First-principles data

According to PET-OMat-S (machine-learned potential), MgZnSSe (P3m1) has an average volume per atom of 23 Å^3/atom.

According to PET-OMAD-S (machine-learned potential), Al3BP4 (No. 215) has an average volume per atom of 18 Å^3/atom.

At the r2SCAN meta-GGA level, In2Zn (No. 225) shows an average volume per atom of 23 Å^3/atom.

At the r2SCAN meta-GGA level, hexagonal close-packed zinc (at 20 GPa) shows an average volume per atom of 12 Å^3/atom. In experiments on Zn (P63/mmc) at ambient pressure, the volume is 15.21 Å³/atom (diffraction).

According to DFT (PBEsol), Y2C (diyttrium carbide) (No. 166) has a ρ_ph(300 K) in the ab plane of 39.18 μΩ cm, a c-axis electron-phonon resistivity at 300 K of 104.7 μΩ cm, an e-ph coupling constant of 0.285 and an electron mean free path (EMFP) at 300 K of 4.121 nm. Experimentally, it has a resistivity of 446 μΩ cm (293 K).

According to PET-OMAD-S (machine-learned potential), CsCl-type RbBr (Pm-3m) has a compression modulus of 17 GPa. In experiments on it, the bulk modulus is 16.3 GPa (extrapolated to zero pressure, where this structure is unstable, at 300 K, by x-ray diffraction under compression, on a polycrystal).

According to PET-OMat-S (machine-learned potential), RhPtCu2 (P4/mmm) has an average volume per atom of 13 Å^3/atom.

According to DFT (PBEsol), Al2GaPN4 (No. 121) has a ρ of 3.966 g cm⁻³, an average nearest-neighbor distance ⟨d_NN⟩ of 1.813 Å, a length of lattice vector a of 4.764 Å, a unit-cell edge length c of 7.773 Å and a mean bond length between the P site and its 4 nearest neighbours of 1.657 Å.